BEEF-vdW run on AlB2-type HfB2 [P6/mmm] finished: isotropic shear modulus = 245 GPa, isotropic Young's modulus = 557 GPa, isotropic Poisson's ratio = 0.138, elastic constant C11 = 602 GPa, elastic constant C12 = 68.1 GPa, elastic constant C13 = 130 GPa [experiment: shear modulus = 236 GPa (hexagonal, average shear modulus), Young's modulus = 500 GPa (polycrystal), Poisson's ratio = 0.12 (298 K)]
PBE0 run on LaNiO2 [P4/mmm] finished: isotropic shear modulus = 68.9 GPa, isotropic Young's modulus = 180 GPa, isotropic Poisson's ratio = 0.308, elastic constant C11 = 323 GPa, elastic constant C12 = 141 GPa, elastic constant C13 = 58.5 GPa
RPBE run on clausthalite (lead monoselenide) finished: isotropic shear modulus = 25.2 GPa, isotropic Young's modulus = 62.9 GPa, isotropic Poisson's ratio = 0.247, elastic constant C11 = 100 GPa, elastic constant C12 = 12.2 GPa, elastic constant C13 = 12.2 GPa [experiment: shear modulus = 25.3 GPa (rock salt, ultrasonic sound velocity), Young's modulus = 64.8 GPa, Poisson's ratio = 0.27 (polycrystal, PECS sintered), C11 = 123.7 GPa (300 K), C12 = 19 GPa (300 K)]
BLYP run on β-Ga2O3 [C2/m] finished: isotropic shear modulus = 65.5 GPa, isotropic Young's modulus = 171 GPa, isotropic Poisson's ratio = 0.305, elastic constant C11 = 202 GPa, elastic constant C12 = 106 GPa, elastic constant C13 = 102 GPa [experiment: shear modulus = 88 GPa (β, 298 K, Voigt average of measured single-crystal stiffnesses), Young's modulus = 228 GPa (β, Voigt average from measured single-crystal stiffnesses), Poisson's ratio = 0.295 (β, single crystal)]
PBE+D3 run on benitoite (BaTiSi3O9) finished: isotropic shear modulus = 56.8 GPa, isotropic Young's modulus = 146 GPa, isotropic Poisson's ratio = 0.285, elastic constant C11 = 182 GPa, elastic constant C12 = 65.4 GPa, elastic constant C13 = 79.4 GPa
vdW-DF-cx run on AlB2-type MgB2 [P6/mmm] finished: isotropic shear modulus = 120 GPa, isotropic Young's modulus = 283 GPa, isotropic Poisson's ratio = 0.178, elastic constant C11 = 420 GPa, elastic constant C12 = 55.2 GPa, elastic constant C13 = 35.8 GPa [experiment: shear modulus = 115.3 GPa (ceramic, resonant ultrasound spectroscopy), Young's modulus = 385 GPa (single crystal, 60 mN load, inclusion grains in sintered sample, nanoindentation), Poisson's ratio = 0.181 (ceramic, resonant ultrasound spectroscopy)]
rev-vdW-DF2 run on KI [Fm-3m] finished: isotropic shear modulus = 6.78 GPa, isotropic Young's modulus = 17.3 GPa, isotropic Poisson's ratio = 0.277, elastic constant C11 = 33.3 GPa, elastic constant C12 = 2.7 GPa, elastic constant C13 = 2.7 GPa [experiment: shear modulus = 5.9 GPa (298 K, Hill average of single-crystal elastic constants, ultrasonic), Young's modulus = 15 GPa (polycrystal, 298 K), Poisson's ratio = 0.29 (NaCl structure, polycrystal, 298 K, Voigt-Reuss-Hill average of single-crystal constants, from single-crystal elastic constants), C11 = 27.1 GPa (ultrasonic pulse technique), C12 = 4.1 GPa (NaCl structure, 298 K, adiabatic)]
GGA-PBE run on BaMn2P2 [I4/mmm, No. 139] finished: isotropic shear modulus = 38.4 GPa, isotropic Young's modulus = 93.1 GPa, isotropic Poisson's ratio = 0.212, elastic constant C11 = 117 GPa, elastic constant C12 = 21.8 GPa, elastic constant C13 = 30.7 GPa
optB86b-vdW run on orthorhombic trichromium dicarbide finished: isotropic shear modulus = 175 GPa, isotropic Young's modulus = 447 GPa, isotropic Poisson's ratio = 0.276, elastic constant C11 = 500 GPa, elastic constant C12 = 229 GPa, elastic constant C13 = 243 GPa [experiment: shear modulus = 182 GPa (polycrystal, ultrasonic interferometry), Young's modulus = 372.65 GPa (293 K), Poisson's ratio = 0.28]
rVV10 run on A15 niobium-three-tin [Pm-3n, No. 223] finished: isotropic shear modulus = 32.6 GPa, isotropic Young's modulus = 91.7 GPa, isotropic Poisson's ratio = 0.405, elastic constant C11 = 225 GPa, elastic constant C12 = 129 GPa, elastic constant C13 = 129 GPa [experiment: Young's modulus = 130 GPa (A15, polycrystal, 300 K, reacted layer, about 1-2 at.% Cu, slightly Sn-poor, vibrating reed), C11 = 253.8 GPa (A15, single crystal), C12 = 112.4 GPa (single crystal, 300 K, 24.5 at.% Sn, ultrasonic)]
GGA-PBEsol run on YbAs [Fm-3m] finished: isotropic shear modulus = 33.2 GPa, isotropic Young's modulus = 85.3 GPa, isotropic Poisson's ratio = 0.282, elastic constant C11 = 167 GPa, elastic constant C12 = 14.4 GPa, elastic constant C13 = 14.4 GPa [experiment: C11 = 250.5 GPa (NaCl structure, single crystal, Brillouin scattering), C12 = 147.8 GPa (NaCl structure, single crystal, Brillouin scattering)]
RPBE run on B2 cobalt monoaluminide [Pm-3m, No. 221] finished: isotropic shear modulus = 113 GPa, isotropic Young's modulus = 278 GPa, isotropic Poisson's ratio = 0.227, elastic constant C11 = 286 GPa, elastic constant C12 = 112 GPa, elastic constant C13 = 112 GPa [experiment: Young's modulus = 300 GPa (B2, 250 K)]
MS2 run on HoVO4 [I41/amd] finished: isotropic shear modulus = 51.7 GPa, isotropic Young's modulus = 139 GPa, isotropic Poisson's ratio = 0.341, elastic constant C11 = 252 GPa, elastic constant C12 = 57.9 GPa, elastic constant C13 = 97.6 GPa [experiment: C11 = 246.4 GPa]
LAK run on half-Heusler titanium cobalt antimonide finished: isotropic shear modulus = 85.9 GPa, isotropic Young's modulus = 215 GPa, isotropic Poisson's ratio = 0.253, elastic constant C11 = 278 GPa, elastic constant C12 = 78.7 GPa, elastic constant C13 = 78.7 GPa [experiment: Young's modulus = 196 GPa (half-Heusler, polycrystal, PEM)]
revPBE run on KAl3(SO4)2(OH)6 [R-3m] finished: isotropic shear modulus = 32.7 GPa, isotropic Young's modulus = 75.9 GPa, isotropic Poisson's ratio = 0.159, elastic constant C11 = 142 GPa, elastic constant C12 = 33.8 GPa, elastic constant C13 = 9.2 GPa
rev-vdW-DF2 run on filled skutterudite LaRu4P12 finished: isotropic shear modulus = 102 GPa, isotropic Young's modulus = 254 GPa, isotropic Poisson's ratio = 0.245, elastic constant C11 = 301 GPa, elastic constant C12 = 98.9 GPa, elastic constant C13 = 98.9 GPa